Relaxed structures from a DFT study of interstitial K in GeSe2 (I-42d)

They can include metastable forms and reference structures, such as a clean host or a free molecule. Learned potentials proposed many of the starting structures, and made any amorphous part.

A periodic cell (Ge16KSe32, charge -3), relaxed in r2SCAN+rVV10:
49
Lattice="-11.5864 0 0 0 -11.5864 0 -5.7932 -5.7932 9.6418" pbc="T T T"
Ge -5.894 -5.867 0.177
Ge -6.035 -11.601 0.334
Ge -11.411 -5.816 0.376
K -2.881 -3.339 0.479
Se -9.75 -3.663 0.788
Se -7.654 -1.75 1.026
Se -10.046 -10.011 1.102
Se -4.279 -9.984 1.114
Se -1.617 -7.592 1.07
Se -7.31 -7.509 1.158
Se -1.133 -1.026 1.21
Se -5.015 -4.659 1.943
Ge -11.256 -2.643 2.224
Ge -11.685 -8.796 2.362
Ge -5.713 -8.708 2.458
Ge -6.367 -2.797 2.97
Se -3.819 -12.809 3.191
Se -12.749 -4.193 3.273
Se -10.182 -7.325 3.528
Se -12.984 -10.282 3.684
Se -7.178 -10.176 3.658
Se -7.984 -4.622 3.665
Se -10.188 -12.898 3.828
Se -4.356 -7.304 3.794
Ge -14.222 -14.244 4.496
Ge -14.365 -8.758 4.82
Ge -8.727 -8.737 4.777
Ge -8.996 -3.031 4.949
Se -4.096 -4.17 5.633
Se -12.93 -7.152 5.847
Se -7.321 -13.21 5.925
Se -12.842 -13.083 6.065
Se -10.097 -10.164 6.086
Se -4.168 -10.13 6.129
Se -7.39 -7.277 6.063
Se -10.41 -4.243 6.406
Ge -14.378 -5.643 6.983
Ge -8.564 -11.621 7.199
Ge -14.397 -11.737 7.253
Ge -8.863 -5.821 7.272
Se -16.026 -7.047 7.933
Se -6.799 -10.398 8.121
Se -7.337 -15.905 8.315
Se -12.936 -10.249 8.409
Se -13.177 -15.935 8.515
Se -10.39 -7.135 8.49
Se -15.766 -13.075 8.562
Se -9.975 -12.901 8.607
Ge -17.195 -17.173 9.365

A periodic cell (Ge32KSe64, charge -3), relaxed in r2SCAN+rVV10:
97
Lattice="0 -11.5864 -9.6418 -11.5864 0 -9.6418 11.5864 0 -9.6418" pbc="T T T"
Se -1.543 -10.12 -25.453
Se -4.341 -10.137 -22.92
Se 1.388 -10.057 -22.885
Se -1.481 -7.271 -22.872
Ge 8.647 -11.552 -21.621
Ge 2.802 -11.485 -21.608
Ge -2.893 -5.83 -21.605
Ge 2.743 -5.835 -21.573
Se -7.185 -10.182 -20.665
Se -4.491 -7.25 -20.566
Se -1.554 -10.183 -20.495
Se -1.251 -4.617 -20.496
Se 4.175 -10.045 -20.339
Se 1.48 -7.238 -20.232
Ge -5.965 -5.919 -19.228
Ge 5.593 -11.529 -19.127
Ge 0.056 -5.854 -18.686
K -2.932 -2.964 -18.616
Se 1.841 -3.801 -18.348
Se 7.166 -10.013 -18.173
Se -10.004 -9.788 -18.234
Se -1.813 -7.7 -18.19
Se -7.375 -7.551 -18.241
Se -4.317 -10.093 -18.144
Se 4.355 -7.105 -18.105
Se 1.271 -10.244 -17.945
Se -0.96 -0.92 -17.874
Se -4.872 -4.811 -17.517
Ge 0.413 -2.688 -16.956
Ge -5.854 -8.778 -16.891
Ge -0.292 -8.791 -16.875
Ge 5.799 -8.553 -16.909
Ge -5.98 -2.881 -16.269
Se -3.839 -1.14 -16.02
Se 1.251 -7.202 -15.874
Se -7.911 -4.57 -15.867
Se -1.216 -4.154 -15.941
Se 4.296 -9.988 -15.774
Se -10.13 -7.143 -15.69
Se -7.315 -10.158 -15.62
Se -4.491 -7.332 -15.592
Se 7.243 -7.195 -15.624
Se 4.391 -4.247 -15.54
Se 1.556 -1.262 -15.46
Se -1.468 -10.237 -15.398
Ge -2.705 -2.677 -14.737
Ge 2.779 -8.545 -14.646
Ge 8.695 -8.693 -14.475
Ge -8.729 -8.627 -14.453
Ge -3.005 -8.742 -14.423
Ge 8.555 -2.899 -14.401
Ge 2.956 -2.775 -14.361
Se -4.304 -4.17 -13.676
Se -7.278 -1.553 -13.606
Se 1.495 -10.108 -13.422
Se -1.57 -7.158 -13.372
Se 4.223 -7.154 -13.364
Se 1.436 -4.237 -13.277
Se -7.343 -7.186 -13.216
Se -1.349 -1.479 -13.207
Se -4.412 -10.103 -13.098
Se 7.197 -4.37 -13.148
Se 4.327 -1.384 -13.034
Se -10.312 -4.26 -12.95
Ge 3.027 -11.58 -12.344
Ge -3.008 -5.62 -12.29
Ge 2.813 -5.734 -12.087
Ge -2.899 -0.058 -12.133
Se -10.063 -1.309 -11.076
Se 1.31 -7.165 -10.958
Se -4.384 -7.062 -10.987
Se -7.247 -4.303 -10.999
Se -1.564 -4.256 -10.996
Se -4.402 -1.463 -10.957
Se -1.437 -10.063 -10.908
Se 6.999 -1.289 -10.897
Se 1.38 -1.404 -10.819
Se 4.22 -4.384 -10.741
Ge 0.283 -11.328 -9.823
Ge -0.185 -5.742 -9.76
Ge -5.822 -5.664 -9.718
Ge -5.789 -0.01 -9.668
Ge -0.125 -0.027 -9.611
Se -7.329 -1.5 -8.572
Se -1.521 -7.225 -8.488
Se 1.245 -4.345 -8.505
Se -1.618 -1.504 -8.502
Se -4.4 -4.261 -8.446
Se 4.334 -1.514 -8.333
Ge -0.011 -8.608 -7.241
Ge -0.183 -2.914 -7.245
Ge -5.873 -2.829 -7.249
Se -1.617 -4.345 -6.004
Se 1.201 -1.517 -5.958
Se -4.42 -1.413 -6.002
Ge 2.632 -3.077 -4.842
Se -1.567 -1.5 -3.51

A periodic cell (Ge16KSe32, charge -3), relaxed in r2SCAN+rVV10:
49
Lattice="-11.5864 0 0 0 -11.5864 0 -5.7932 -5.7932 9.6418" pbc="T T T"
Ge -11.488 -11.395 0.02
Ge -5.792 -5.619 0.129
Ge -5.929 -0.21 0.279
Se -10.031 -4.343 0.867
Se -1.292 -1.478 0.962
Se -7.249 -7.25 1.126
Se -1.342 -7.223 1.154
Se -4.463 -10.234 1.381
Se -10.103 -10.02 1.359
Se -4.474 -4.289 1.506
Se -7.28 -1.586 1.544
Ge -11.5 -2.995 2.154
Ge -5.805 -8.576 2.423
Ge -11.601 -8.625 2.538
Ge -5.822 -2.962 3.14
Se -12.832 -4.478 3.38
Se -10.178 -13.206 3.537
Se -3.413 -12.933 3.47
Se -4.285 -7.12 3.496
Se -13.14 -10.12 3.619
Se -7.388 -9.942 3.581
Se -7.746 -4.72 3.626
Se -10.121 -7.108 3.664
Ge -14.454 -8.502 4.85
Ge -9.048 -3.266 4.827
Ge -13.938 -2.894 4.808
Ge -8.79 -8.588 4.939
K -5.445 -11.675 5.255
Se -12.878 -7.006 5.847
Se -4.074 -4.262 5.834
Se -10.222 -10.207 5.97
Se -7.62 -13.441 6.133
Se -7.338 -7.338 6.301
Se -12.462 -13.628 6.389
Se -10.386 -4.444 6.403
Se -4.106 -9.36 6.557
Ge -14.104 -11.67 6.714
Ge -8.812 -11.681 7.221
Ge -14.391 -5.744 7.169
Ge -8.786 -5.832 7.453
Se -15.829 -13.047 8.164
Se -7.172 -10.307 8.229
Se -16.049 -7.053 8.27
Se -12.969 -10.195 8.373
Se -7.378 -15.873 8.611
Se -13.076 -16.072 8.7
Se -10.095 -12.96 8.69
Se -10.156 -7.327 8.696
Ge -17.223 -11.73 9.442

A periodic cell (Ge32KSe64, charge -3), relaxed in r2SCAN+rVV10:
97
Lattice="0 -11.5864 -9.6418 -11.5864 0 -9.6418 11.5864 0 -9.6418" pbc="T T T"
Ge 0.034 -8.698 -26.482
Se -1.448 -10.155 -25.328
Ge -2.912 -8.747 -24.116
K 6.152 -11.526 -23.626
Se 1.491 -10.151 -22.991
Se -4.352 -10.17 -22.874
Se -1.486 -7.3 -22.9
Ge -8.584 -11.546 -21.634
Se 4.367 -10.252 -20.659
Se -1.453 -10.147 -20.488
Se -4.378 -7.241 -20.532
Se 1.528 -7.227 -20.486
Se -1.457 -4.481 -20.488
Se -7.099 -10.139 -20.449
Ge 0.035 -11.563 -19.292
Ge -0.04 -5.915 -19.275
Se 7.265 -10.11 -18.238
Se -4.357 -4.265 -18.213
Se -1.47 -1.415 -18.246
Se 1.447 -10.128 -18.055
Se -7.206 -7.177 -18.104
Se 4.418 -7.218 -18.117
Se 1.323 -4.375 -18.107
Se -4.323 -10.091 -18.005
Se -1.431 -7.353 -18.026
Se -10.111 -10.21 -17.936
Ge 5.823 -8.72 -16.962
Ge -0.132 -2.874 -16.976
Ge -5.713 -8.545 -16.881
Ge -0.005 -8.755 -16.737
Ge 5.793 -2.821 -16.08
Se -7.364 -9.901 -15.798
Se -4.231 -7.066 -15.826
Se 3.884 -4.653 -15.808
Se -4.343 -1.417 -15.752
Se 4.379 -10.143 -15.721
Se 7.232 -7.303 -15.675
Se 1.538 -7.246 -15.711
Se -7.171 -4.291 -15.681
Se -1.552 -4.305 -15.738
Se -10.224 -7.173 -15.574
Se 1.308 -1.563 -15.636
Se -1.506 -10.116 -15.467
Ge 2.613 -3.231 -14.55
Ge 2.945 -8.71 -14.48
Ge -2.956 -2.864 -14.483
Ge -8.691 -8.528 -14.388
Ge -2.86 -8.414 -14.371
Ge -8.601 -2.859 -14.434
Se 7.401 -4.314 -13.452
Se -1.367 -6.856 -13.367
Se 1.525 -10.165 -13.25
Se -1.508 -1.436 -13.259
Se 4.325 -7.307 -13.171
Se -10 -4.339 -13.21
Se -4.365 -4.24 -13.176
Se 4.058 -1.865 -13.192
Se -7.162 -1.409 -13.235
Se -7.182 -7.202 -13.132
Se 1.228 -4.472 -13.09
Se -4.16 -9.17 -12.679
Ge -2.515 -11.568 -12.608
Ge 8.643 -5.809 -12.122
Ge 2.857 -0.094 -12.145
Ge 2.821 -5.864 -12.037
Ge -2.895 -5.689 -11.983
Ge -2.934 -0.026 -11.981
Ge -8.568 -5.699 -11.903
Se 7.373 -1.35 -11.12
Se 4.339 -4.378 -10.955
Se -1.35 -10.142 -10.938
Se 1.392 -1.435 -10.902
Se 1.426 -7.29 -10.761
Se -4.468 -6.972 -10.733
Se -1.505 -4.296 -10.659
Se -9.933 -1.388 -10.687
Se -4.306 -1.442 -10.674
Se -7.302 -4.196 -10.589
Ge 5.938 -0.07 -9.85
Ge 0.038 -11.515 -9.7
Ge 5.789 -5.757 -9.714
Ge 0.004 -5.79 -9.601
Ge -5.807 -0.041 -9.44
Ge -5.71 -5.496 -9.34
Se 1.539 -4.338 -8.532
Se 4.405 -1.376 -8.543
Se -1.416 -7.256 -8.395
Se -1.33 -1.439 -8.426
Se -7.137 -1.38 -8.113
Se -4.396 -4.123 -8.017
Ge 5.792 -2.848 -7.327
Ge 0.143 -2.913 -7.248
Se -3.426 -1.351 -6.076
Se 1.604 -1.443 -6.093
Se -1.157 -4.433 -6.034
Ge -2.415 -2.894 -4.699
Se -0.953 -1.948 -3.157

A periodic cell (Ge16KSe32, charge -3), relaxed in r2SCAN+rVV10 with forces of up to 0.11 eV/Å left:
49
Lattice="-11.5864 0 0 0 -11.5864 0 -5.7932 -5.7932 9.6418" pbc="T T T"
Ge -11.553 -6.048 0.047
Ge -5.672 -5.875 0.101
K -9.015 -2.742 0.415
Se -10.319 -10.242 0.966
Se -1.536 -7.526 1.059
Se -4.211 -4.306 1.15
Se -6.783 -1.061 1.305
Se -1.964 -12.423 1.54
Se -7.113 -7.136 1.468
Se -4.049 -10.073 1.564
Se -10.264 -5.133 1.675
Ge -11.918 -2.84 1.914
Ge -11.654 -8.854 2.364
Ge -5.601 -2.801 2.396
Ge -5.65 -8.654 2.571
Se -10.228 -13 3.334
Se -7.279 -4.152 3.374
Se -10.134 -7.469 3.562
Se -13.045 -4.313 3.573
Se -7.125 -10.173 3.686
Se -4.291 -13.097 3.856
Se -13.002 -10.067 3.884
Se -4.296 -7.175 3.854
Ge -8.791 -14.311 4.589
Ge -8.723 -8.851 4.824
Ge -14.459 -3.083 4.954
Ge -14.363 -8.515 5.106
Se -10.17 -4.338 5.644
Se -7.338 -7.172 5.727
Se -13.012 -13.084 6.024
Se -7.282 -13.041 5.957
Se -10.077 -10.163 6.215
Se -4.247 -10.111 6.15
Se -4.311 -4.437 6.2
Se -13.146 -7.159 6.527
Ge -8.725 -5.687 6.956
Ge -14.451 -11.688 7.257
Ge -8.627 -11.665 7.351
Ge -14.636 -5.679 7.958
Se -7.423 -15.782 8.203
Se -5.246 -7.32 8.22
Se -15.948 -13.187 8.282
Se -10.047 -7.077 8.319
Se -12.495 -15.538 8.44
Se -12.855 -10.296 8.391
Se -10.13 -13.162 8.47
Se -7.119 -10.238 8.511
Ge -11.196 -17.005 9.601
Ge -6.296 -5.784 9.602

A periodic cell (Ge32KSe64, charge -3), relaxed in r2SCAN+rVV10:
97
Lattice="0 -11.5864 -9.6418 -11.5864 0 -9.6418 11.5864 0 -9.6418" pbc="T T T"
Ge 0.019 -8.804 -26.429
Se -1.364 -10.204 -25.1
Ge -2.872 -8.71 -24.04
Ge 2.836 -8.998 -23.791
Se -4.41 -10.162 -22.975
Se -1.449 -7.242 -22.843
Se 1.529 -10.377 -22.464
Ge -2.901 -5.805 -21.641
Se 4.827 -9.847 -20.599
Se -7.292 -10.21 -20.485
Se -1.723 -10.065 -20.479
Se 1.475 -7.193 -20.483
Se -1.426 -4.341 -20.487
Se -4.225 -7.335 -20.377
Ge 6.102 -11.275 -19.35
Ge 5.77 -5.786 -19.275
Ge 0.042 -5.747 -19.275
Ge -5.757 -5.981 -19.194
Se 1.298 -10.174 -18.258
Se -4.353 -4.349 -18.168
Se -1.389 -7.192 -18.061
Se -1.365 -1.462 -18.05
Se -10.098 -10.25 -17.983
Se -4.46 -10.152 -18.02
Se 4.384 -7.196 -17.975
Se 1.478 -4.32 -18.03
Se 7.487 -10.026 -17.893
Se -7.279 -7.296 -17.941
Ge 0.058 -8.686 -16.919
Ge 5.891 -8.637 -16.837
Ge 0.061 -2.878 -16.779
Ge 5.711 -2.944 -16.793
Ge -5.896 -8.801 -16.709
Se 4.371 -10.128 -15.769
Se -7.239 -4.256 -15.826
Se 1.501 -7.261 -15.688
Se -1.426 -4.346 -15.654
Se -4.279 -1.481 -15.713
Se -1.428 -10.02 -15.646
Se -4.414 -7.271 -15.642
Se 7.284 -7.215 -15.552
Se 4.23 -4.348 -15.601
Se -9.992 -7.516 -15.544
Se 1.428 -1.464 -15.462
Se -7.161 -10.305 -15.396
Ge 2.919 -8.754 -14.523
Ge 8.674 -2.982 -14.506
Ge -2.914 -2.93 -14.46
Ge -2.845 -8.585 -14.434
Ge 2.935 -2.864 -14.235
Se 1.48 -10.241 -13.371
Se -10.134 -4.382 -13.4
Se -7.272 -1.532 -13.352
Se -4.204 -10.123 -13.261
Se -7.296 -7.275 -13.275
Se 4.33 -7.334 -13.276
Se -1.455 -7.137 -13.196
Se -4.331 -4.36 -13.22
Se 1.456 -4.41 -13.161
Se -1.544 -1.482 -13.228
Se 7.248 -4.294 -13.099
Se 4.266 -1.531 -12.906
Ge -8.696 -5.771 -12.117
Ge -3.013 -0.005 -12.051
Ge 2.841 -5.968 -12.048
Ge -2.879 -5.733 -11.906
Ge 2.92 -0.09 -11.235
Se 1.354 -7.443 -10.993
Se 4.502 -4.618 -10.973
Se -1.326 -10.191 -10.897
Se -4.409 -7.246 -10.869
Se -7.253 -4.35 -10.871
Se 0.545 -1.556 -10.88
Se -10.119 -1.498 -10.913
Se -4.471 -1.466 -10.887
Se 7.401 -1.351 -10.807
Se -1.376 -4.381 -10.631
Ge -5.859 -0.051 -9.594
Ge -11.502 -0.046 -9.646
Ge -0.021 -6.09 -9.545
Ge -0.467 -0.016 -9.502
K 2.556 -3.006 -9.182
Se -1.512 -7.642 -8.53
Se -4.398 -4.32 -8.415
Se -7.302 -1.494 -8.391
Se 4.645 -1.069 -8.375
Se -1.926 -0.97 -7.962
Se 1.271 -5.335 -7.846
Ge -0.353 -2.927 -7.776
Ge 5.854 -2.83 -7.321
Se 1.35 -1.567 -6.288
Se -1.522 -4.35 -6.104
Se -4.527 -1.517 -5.841
Ge 2.785 -2.844 -5.015
Se -1.4 -1.491 -3.773
Ge 2.921 -0.07 -2.488
Ge -2.74 -0.039 -2.496

A periodic cell (Ge16KSe32, charge -2, atomic moments summing to 0.7 μB), relaxed in r2SCAN+rVV10 with forces of up to 0.13 eV/Å left:
49
Lattice="-11.5864 0 0 0 -11.5864 0 -5.7932 -5.7932 9.6418" pbc="T T T"
Ge -0.199 -11.641 0.185
Ge -11.659 -5.876 0.246
Ge -5.62 -5.949 0.16
K -8.62 -3.436 0.357
Se -4.307 -3.825 0.778
Se -10.21 -10.185 1.228
Se -4.277 -10.054 1.166
Se -7.345 -7.497 1.192
Se -1.514 -7.526 1.194
Se -1.558 -1.582 1.289
Se -7.065 -1.031 1.259
Se -10.684 -4.692 1.982
Ge -5.665 -2.701 2.274
Ge -11.598 -8.773 2.531
Ge -5.856 -8.793 2.451
Ge -11.945 -2.847 3.136
Se -9.687 -12.828 3.329
Se -7.094 -4.229 3.402
Se -2.181 -4.703 3.498
Se -4.373 -7.308 3.608
Se -4.4 -12.984 3.747
Se -7.241 -10.297 3.663
Se -13.031 -10.199 3.777
Se -10.154 -7.371 3.776
Ge -8.5 -14.285 4.642
Ge -3.18 -3.141 4.81
Ge -8.583 -8.785 4.862
Ge -2.957 -8.731 4.884
Se -13.101 -13.3 5.776
Se -9.959 -4.22 5.784
Se -7.16 -7.166 5.881
Se -7.016 -13.109 6.103
Se -4.326 -10.204 6.147
Se -9.948 -10.161 6.175
Se -13.159 -7.285 6.157
Se -4.581 -4.273 6.345
Ge -14.403 -11.79 7.137
Ge -8.627 -5.716 7.058
Ge -8.532 -11.722 7.284
Ge -14.602 -5.769 7.282
Se -12.611 -10.536 8.002
Se -10.174 -7.138 8.131
Se -13.073 -15.883 8.352
Se -7.35 -15.955 8.528
Se -9.903 -13.173 8.493
Se -16.124 -7.165 8.454
Se -15.798 -12.969 8.649
Se -7.175 -10.231 8.553
Ge -11.44 -17.228 9.457

A periodic cell (Ge32KSe64, charge -2, atomic moments summing to 0.6 μB), relaxed in r2SCAN+rVV10:
97
Lattice="0 -11.5864 -9.6418 -11.5864 0 -9.6418 11.5864 0 -9.6418" pbc="T T T"
Ge -0.066 -8.802 -26.536
Se -1.495 -10.167 -25.227
Ge 2.844 -8.763 -24.102
Se -4.376 -10.08 -22.88
Se -1.484 -7.225 -22.865
Se 1.447 -10.136 -22.793
Ge 2.912 -11.571 -21.634
Ge -2.95 -11.51 -21.623
Ge -2.949 -5.825 -21.615
Se 4.411 -10.082 -20.561
Se 1.456 -7.095 -20.638
Se -1.409 -4.318 -20.578
Se -7.296 -10.187 -20.436
Se -1.555 -10.068 -20.381
Se -4.246 -7.283 -20.319
Ge 6.106 -11.352 -19.453
Ge 0.042 -5.701 -19.343
Ge -0.155 -11.55 -19.151
Ge -5.684 -5.876 -18.947
Se -4.072 -3.972 -18.31
Se 1.422 -10.043 -18.19
Se 7.398 -9.83 -18.203
Se -10.135 -10.206 -18.07
Se -7.398 -7.533 -18.115
Se 4.306 -7.245 -18.134
Se -1.367 -7.136 -18.083
Se 1.476 -4.295 -18.084
Se -1.426 -1.472 -18.134
Se -4.425 -10.25 -17.967
Ge 0.062 -8.604 -16.896
Ge 5.811 -8.619 -16.874
Ge 0.021 -2.867 -16.868
Ge 5.671 -2.948 -16.864
Ge -5.443 -2.718 -16.933
Ge -5.916 -8.788 -16.839
Se -7.022 -4.157 -15.872
Se 4.288 -10.148 -15.806
Se -1.427 -10.049 -15.751
Se -4.425 -7.242 -15.772
Se -10.209 -7.366 -15.667
Se 7.28 -7.151 -15.688
Se 1.492 -7.222 -15.625
Se 4.243 -4.393 -15.632
Se -1.367 -4.284 -15.581
Se 1.452 -1.455 -15.601
Se -7.214 -10.237 -15.486
Se -4.174 -1.306 -15.539
Ge -2.898 -8.605 -14.576
Ge 2.94 -8.72 -14.48
Ge 8.468 -3.084 -14.479
Ge 8.666 -8.637 -14.445
Ge 2.844 -2.945 -14.381
Ge -2.789 -2.808 -14.392
Se -10.081 -4.189 -13.643
Se -4.25 -10.139 -13.387
Se -7.324 -7.173 -13.409
Se 1.498 -10.157 -13.268
Se -1.486 -7.17 -13.319
Se -4.307 -4.269 -13.31
Se 4.343 -7.296 -13.221
Se -7.109 -1.494 -13.163
Se 4.297 -1.515 -13.154
Se 1.435 -4.394 -13.146
Se -1.43 -1.401 -13.071
Se 7.119 -4.28 -12.943
Ge -8.758 -5.649 -12.295
Ge -2.936 -5.749 -12.085
Ge -8.642 -0.046 -12.1
Ge 2.892 -5.888 -11.983
Se -1.366 -10.212 -11
Se -4.439 -7.182 -10.961
Se -7.316 -4.287 -11.003
Se 7.356 -1.349 -11.029
Se 4.528 -4.597 -10.901
Se -10.13 -1.498 -10.946
Se 1.262 -1.301 -10.91
Se 1.355 -7.282 -10.844
Se -4.364 -1.425 -10.819
Se -1.536 -4.388 -10.74
Ge -5.938 -5.765 -9.759
Ge -11.54 -0.049 -9.706
Ge -0.159 -5.927 -9.567
Ge -5.853 -0.048 -9.595
K 2.847 -2.996 -8.951
Se -1.572 -7.573 -8.61
Se -4.501 -4.37 -8.506
Se -7.335 -1.519 -8.471
Se -1.427 -1.531 -8.357
Se 4.822 -0.95 -8.251
Se 0.92 -4.836 -7.835
Ge -0.171 -2.875 -6.625
Se 1.975 -1.135 -6.355
Se -2.087 -4.574 -6.226
Se -4.553 -1.525 -5.938
Ge 3.077 -2.665 -5.042
Se -1.434 -1.579 -3.948
Ge -2.732 -0.044 -2.675

A periodic cell (Ge32KSe64, charge -2, atomic moments summing to 0.7 μB), relaxed in r2SCAN+rVV10:
97
Lattice="0 -11.5864 -9.6418 -11.5864 0 -9.6418 11.5864 0 -9.6418" pbc="T T T"
Ge -0.191 -8.829 -26.449
Se -1.794 -10.287 -25.46
Se 0.996 -7.762 -24.75
Ge 2.935 -8.878 -23.569
Se 1.175 -10.729 -23.112
Se -1.546 -7.262 -23.011
Se -4.389 -10.151 -22.795
Se 1.625 -7.22 -20.86
Se 4.172 -10.085 -20.823
Se -1.334 -4.407 -20.659
Se -1.494 -10.151 -20.476
Se -4.285 -7.221 -20.475
Se -7.229 -10.183 -20.394
Ge 5.663 -11.397 -19.524
Ge 0.175 -5.862 -19.537
Ge -5.713 -5.79 -19.268
Ge -0.049 -11.56 -19.241
Se -6.962 -7.562 -18.287
Se -1.308 -7.219 -18.258
Se 7.107 -10.023 -18.248
Se 1.497 -4.391 -18.234
Se -1.416 -1.526 -18.179
Se -4.244 -10.319 -18.061
Se 1.446 -10.083 -18.124
Se 4.266 -7.19 -18.124
Se -4.288 -4.284 -18.118
Se -10.213 -10.225 -17.954
Ge -0.012 -3.043 -16.982
Ge 0.066 -8.606 -16.912
Ge 5.7 -8.635 -16.931
Ge -5.676 -8.908 -16.787
Ge 5.7 -2.931 -16.783
K -8.877 -5.983 -16.616
Se -4.23 -7.289 -15.828
Se -4.147 -1.3 -15.81
Se 4.286 -10.098 -15.715
Se -1.503 -4.375 -15.735
Se -6.957 -3.941 -15.678
Se 1.393 -1.627 -15.71
Se -7.286 -10.141 -15.647
Se -1.37 -10.012 -15.65
Se 7.129 -7.264 -15.64
Se 1.465 -7.18 -15.644
Se 4.271 -4.428 -15.626
Ge 8.57 -8.766 -14.496
Ge -2.916 -2.884 -14.464
Ge -2.803 -8.569 -14.436
Ge 2.904 -8.647 -14.448
Ge 2.783 -3.047 -14.396
Ge 8.627 -2.872 -14.414
Se -6.917 -6.742 -13.668
Se -4.535 -4.461 -13.577
Se -9.985 -4.268 -13.441
Se -1.381 -1.364 -13.369
Se -4.287 -10.031 -13.304
Se -7.211 -1.322 -13.297
Se 1.472 -10.09 -13.235
Se 4.356 -7.225 -13.238
Se 7.205 -4.3 -13.176
Se -1.496 -7.097 -13.141
Se 1.38 -4.479 -13.106
Se 4.212 -1.657 -13.144
Ge -8.417 -5.679 -12.279
Ge -2.878 -11.497 -12.093
Ge 8.682 -5.812 -12.107
Ge -3.111 -5.642 -12.113
Ge 2.673 -0.174 -12.083
Ge -2.864 -0.043 -12.077
Ge 2.922 -11.538 -12.045
Ge 2.875 -5.914 -11.914
Se 7.179 -1.302 -10.95
Se -1.848 -4.115 -10.91
Se -4.337 -1.522 -10.92
Se -10.132 -1.432 -10.925
Se -1.422 -10.121 -10.831
Se -4.418 -7.157 -10.826
Se 4.343 -4.409 -10.773
Se -7.29 -4.225 -10.771
Se 1.457 -1.518 -10.56
Se 1.664 -7.349 -10.543
Ge -0.288 -5.855 -9.879
Ge -11.568 -0.025 -9.667
Ge -5.854 -5.722 -9.641
Ge -5.743 -0.096 -9.635
Se 1.063 -4.157 -8.698
Se 4.363 -1.334 -8.623
Se -1.54 -7.308 -8.363
Se -7.25 -1.473 -8.42
Se -4.421 -4.353 -8.33
Se -1.572 -1.234 -8.284
Ge 5.961 -2.599 -7.436
Ge -0.139 -2.787 -7.235
Se 1.414 -1.338 -6.123
Se -1.501 -4.281 -5.997
Se -4.468 -1.462 -5.925
Ge 2.934 -2.686 -4.923
Se -1.478 -1.401 -3.646

A periodic cell (Ge16KSe32, charge -2, atomic moments summing to 0.7 μB), relaxed in r2SCAN+rVV10 with forces of up to 0.11 eV/Å left:
49
Lattice="-11.5864 0 0 0 -11.5864 0 -5.7932 -5.7932 9.6418" pbc="T T T"
Ge -11.459 -11.577 0.05
Ge -5.818 -11.558 0.084
Se -4.41 -4.501 0.91
Se -1.261 -7.131 1.044
Se -10.035 -10.036 1.161
Se -9.874 -4.36 1.308
Se -7.218 -1.459 1.286
Se -1.22 -1.415 1.335
Se -4.443 -10.119 1.376
Se -7.445 -7.103 1.474
Ge -11.531 -8.627 2.333
Ge -5.724 -3.035 2.296
Ge -11.369 -2.943 2.443
Ge -5.861 -8.535 2.462
Se -3.958 -13.29 3.18
Se -4.292 -7.045 3.435
Se -13.072 -10.02 3.497
Se -12.836 -4.482 3.484
Se -7.386 -9.968 3.598
Se -10.032 -13.049 3.735
Se -10.228 -7.216 3.725
Se -7.06 -4.226 3.839
Ge -14.386 -8.429 4.692
Ge -14.268 -3.047 4.72
Ge -8.84 -8.682 4.991
Ge -8.711 -14.49 5.057
K -5.665 -11.924 5.247
Se -12.824 -13.369 6.03
Se -12.925 -7.03 5.954
Se -10.158 -4.551 5.998
Se -4.242 -4.358 5.962
Se -10.141 -10.219 6.146
Se -7.298 -7.256 6.099
Se -4.236 -9.469 6.163
Se -7.709 -13.32 6.782
Ge -14.359 -11.521 6.891
Ge -14.437 -5.77 7.28
Ge -8.676 -5.795 7.361
Ge -8.921 -11.448 7.979
Se -6.732 -9.883 8.245
Se -15.791 -12.918 8.306
Se -10.75 -13.319 8.355
Se -13.093 -10.131 8.378
Se -15.963 -7.249 8.385
Se -12.998 -15.887 8.494
Se -7.217 -15.958 8.578
Se -10.1 -7.222 8.605
Ge -17.135 -11.408 9.526
Ge -11.864 -11.734 9.569

A periodic cell (Ge16KSe32, charge +1), relaxed in HSE06:
49
Lattice="-11.5864 0 0 0 -11.5864 0 -5.7932 -5.7932 9.6418" pbc="T T T"
Se -4.809 -3.9 0.676
Se -1.086 -7.677 0.821
Se -4.442 -10.082 1.127
Se -7.35 -7.209 1.177
Se -10.066 -4.44 1.22
Se -1.356 -1.54 1.184
Se -7.364 -1.201 1.238
Se -10.035 -10.379 1.269
K -2.904 -5.688 1.935
Ge -5.947 -8.737 2.336
Ge -11.435 -8.875 2.425
Ge -11.434 -2.885 2.392
Ge -5.975 -2.737 2.361
Se -4.267 -13.075 3.433
Se -13.104 -10.168 3.5
Se -9.982 -13.023 3.559
Se -7.386 -10.159 3.552
Se -10.167 -7.31 3.636
Se -7.213 -4.291 3.606
Se -4.643 -7.367 3.76
Se -12.697 -4.246 3.869
Ge -2.962 -8.744 4.726
Ge -2.885 -2.907 4.738
Ge -8.652 -14.474 4.854
Ge -8.7 -8.703 4.859
Se -4.421 -10.217 5.833
Se -13.057 -13.008 5.866
Se -13.115 -7.276 5.89
Se -4.328 -4.386 5.88
Se -7.263 -7.267 6.045
Se -10.072 -4.331 6.045
Se -7.241 -13.049 6.104
Se -10.116 -10.143 6.091
Ge -14.539 -11.603 7.019
Ge -14.505 -5.818 7.138
Ge -8.671 -5.801 7.235
Ge -8.691 -11.601 7.273
Se -13.153 -10.149 8.211
Se -13.053 -15.929 8.27
Se -15.863 -13.067 8.271
Se -15.928 -7.273 8.328
Se -7.206 -16.002 8.443
Se -10.179 -7.192 8.393
Se -10.157 -12.984 8.533
Se -7.234 -10.219 8.552
Ge -11.806 -11.57 9.49
Ge -17.222 -11.655 9.551
Ge -17.329 -5.864 9.607
Ge -11.65 -5.748 9.554
